Computed values

We ran SevenNet-l3i5 (machine-learned potential) on ordered In0.5Ga0.5P0.25Sb0.75 (Cm) (at 3 GPa) and found that its volume is 28.5 Å³ per atom.
We ran PET-OMat-S (machine-learned potential) on CuZn3Te4 (P-43m) and found that its volume is 28.4 Å³ per atom.
When Ba2Zn2Al (C2/m) is calculated with r²SCAN, the volume is 30.3 Å³ per atom.
When AgCu2Zn4 (I4/mmm) is calculated with PET-OMAD-S (machine-learned potential), the volume is 13.7 Å³ per atom.
When BaRh3Al2 (P6/mmm) is calculated with r²SCAN, the volume is 18.3 Å³ per atom.
We ran HSE on L12-ordered Fe3Pt (-2.4% biaxial strain in the (110) plane) and found that its volume is 13.6 Å³ per atom. Measurements on unstrained Fe3Pt (Pm-3m) find a volume of 14.49 Å³/atom (diffraction).
When VMoSiGe (Pmm2) is calculated with PET-OMAD-S (machine-learned potential), the volume is 14.3 Å³ per atom.
We ran LDA on AgInSnSe4 (I-4) and found that its volume is 26.2 Å³ per atom.